First-principles data

PBEsol run on Ta₂ZrNbSi₃Ge (Pm), 2/2 SL finished: ΔH_f = -0.39 eV atom⁻¹
r2SCAN run on rutile WO₂ (remark: doubtful: it includes the strain energy of another functional's geometry) finished: ΔH_f = -2.01 eV atom⁻¹ [lab value: WO2 (P21/c): formation enthalpy = -589.9 kJ/mol]
vdW-DF-cx run on InAlN₂ (P3m1) finished: ΔH_f = -0.69 eV atom⁻¹
PET-OMat-S (machine-learned potential) run on AgCuIn₂Se₂S₂ (P4̄), 2/2 SL finished: ΔH_f = -0.44 eV atom⁻¹